Simulation summary

Within r2SCAN meta-GGA, KNa2Au3BiSb in R3m (remark: doubtful: the gap is so narrow that the bands may be inverted) is found to have an electron effective mass of 0.17 m_e.
Within r2SCAN meta-GGA, Cu₃Pt in Pmmm is found to have a bulk modulus of 186 GPa.
Within LAK, Al₂Ru₄NbTi in P4/mmm is found to have a formation energy of -0.84 eV/atom.
1T-palladium diselenide (at 4 gigapascals) was studied in DFT-LDA (remark: doubtful: the k-mesh, or the interpolation on it, may be too coarse), where its lowest optical phonon at the zone centre (negative if imaginary) equals 120.0 cm⁻¹.
In₂AgCa in Cmcm was studied in r2SCAN meta-GGA, where its density equals 6.511 g/cm³, its mean distance to the nearest neighbour equals 2.924 Å, its lattice constant a equals 4.688 Å, its lattice constant b equals 10.88 Å, its lattice constant c equals 7.555 Å and its mean distance from Ag to its 9 nearest neighbours equals 3.001 Å.
Within HSE06 hybrid DFT, Hg₃Cd₂STe₄ in Cm (ε_[010] = -2.4%, uniaxial) is found to have a calculated band gap of 0.28 eV.
Within r2SCAN meta-GGA, SnGe₃C₂ in P3m1 (at 5 gigapascals) is found to have a lowest optical phonon at the zone centre (negative if imaginary) of 64.99 cm⁻¹.
IrZr₂ in I4/mmm was studied in DFT-LDA, where its calculated band gap equals 0.00 eV. When IrZr2 (I4/mcm) is measured, the band gap is 0 eV (a metal, no gap).
Within r2SCAN meta-GGA, CoAs2 in P21/c (+1% uniaxial strain along [010], other dimensions held) is found to have a mean distance to the nearest neighbour of 2.335 Å, a shortest distance from Co to its first shell of neighbours of 2.305 Å and a longest distance from Co to its first shell of neighbours of 2.402 Å.
Mg2SeTe in R-3m (-0.5% uniaxial strain along [1-100]) was studied in PET-OMat-S (machine-learned potential), where its volume equals 23.7 Å³/atom.
Ag2CoAl3 in P4/mmm was studied in r2SCAN+rVV10, where its calculated band gap equals 0.00 eV.
Al₃P₂As in C222 was studied in rSCAN (remark: doubtful: it includes the strain energy of another functional's geometry), where its formation energy equals -0.73 eV/atom.
ScAuAg in I4mm (-2% uniaxial strain along [110]) was studied in HSE12s, where its calculated band gap equals 0.00 eV.
Within HSE06 hybrid DFT, TiVSiC₃ in P3m1 (remark: without LO-TO splitting) is found to have a highest zone-center phonon of 808 cm-1.
CsPSSe₂ in Immm (ε_[100] = -1.6%, uniaxial) was studied in PET-OMAD-S (machine-learned potential), where its volume equals 31.4 Å³/atom.
Within HISS, Ni₅Mn in Cmmm is found to have a magnetic moment of 1.49 μB/atom.